{"compound": "tetragonal CuNaPb2S2F2", "space_group": "P-4m2", "method": "HSE12", "calculated minimum direct band gap [eV]": 2.527}
{"compound": "tetragonal YbFCl", "space_group": "P4/nmm", "method": "SCAN", "remark": "4f levels left out", "median of the optical transition energies [eV]": 11.37}
{"compound": "cubic perovskite NbKO3", "method": "HSE06", "cell volume per atom [Å³/atom]": 13, "measured": "NbKO3 (P4mm): volume = 12.98 Å³/atom (diffraction)"}
{"compound": "triclinic C12H24N2S2", "space_group": "P-1", "system": "at 4.5 GPa", "method": "r2SCAN+D3(BJ)", "directionally averaged hole effective mass (harmonic mean) [m₀]": 5.053}
{"compound": "ZnIn3AsSe4", "space_group": "P1", "system": "P1 order with 39% unlike pairs", "method": "PBEsol+D3(BJ)", "remark": "doubtful: it includes the strain energy of another functional's geometry", "formation energy per atom [eV/atom]": -0.4}
{"compound": "Ni2Cu7", "space_group": "Immm", "method": "r²SCAN", "unit-cell edge length a [angstrom]": 2.504, "length of lattice vector b [angstrom]": 3.552, "c [angstrom]": 22.60, "crystal density [g cm⁻³]": 9.288, "⟨d_NN⟩ [angstrom]": 2.475}
{"compound": "monoclinic HgMg2O3", "space_group": "C2/m", "method": "optB88-vdW", "calculated band gap [eV]": 0.2}
{"compound": "tetragonal ScAsTe", "space_group": "P4/nmm", "method": "PET-OMAD-S (machine-learned potential)", "remark": "without LO-TO splitting", "ω_max(Γ) [cm-1]": 226}
{"compound": "tetragonal Bi2NiSc", "space_group": "P4/nmm", "system": "at 0.5 GPa", "method": "r²SCAN", "cell volume per atom [Å³/atom]": 22}
{"compound": "BaAl2TiO6", "space_group": "R-3", "method": "MACE-MPA-0+D3(BJ) (machine-learned potential)", "elastic tensor component C44 [GPa]": 18.31, "Poisson's ratio (Voigt–Reuss–Hill average)": 0.319}
{"compound": "spinel Ni2GeO4", "system": "-1.5% uniaxial strain along [110]", "method": "vdW-DF2", "highest spin moment of any atom [Bohr magnetons]": 1.570, "ΔE vs. the undeformed cell [meV/atom]": 1.569, "uniaxial stress (tension positive) [GPa]": -2.928, "measured": "unstrained Ni2GeO4 (cubic, Fd-3m): ordered moment = 2.2 μB (for Ni, 4.2 K)"}
{"compound": "Tl2NbO3F", "space_group": "I4mm", "method": "vdW-DF2", "formation energy per atom [eV/atom]": -2.4}
{"compound": "tetragonal CuLuSb2", "space_group": "P4/nmm", "method": "SG4", "formation energy per atom [eV/atom]": -0.6}
{"compound": "monoclinic TaSnSe4", "space_group": "C2/m", "method": "r2SCAN+rVV10", "formation energy per atom [eV/atom]": -0.6}
{"compound": "LaNiO6Cl", "space_group": "P312", "method": "r²SCAN", "remark": "not the ground state", "elastic tensor component C33 [GPa]": 207.4, "elastic tensor component C44 [GPa]": 57.07, "highest spin moment of any atom [Bohr magnetons]": 1.634, "Poisson's ratio (Voigt–Reuss–Hill average)": 0.336, "longitudinal sound speed in the polycrystalline material [km s⁻¹]": 6.556, "transverse acoustic velocity v_T in polycrystalline form [km s⁻¹]": 3.255}
{"compound": "Rb2TeSeS4", "space_group": "P1", "system": "-2.4% uniaxial strain along [001]", "method": "HSE03+SOC", "calculated minimum direct band gap [eV]": 1.846}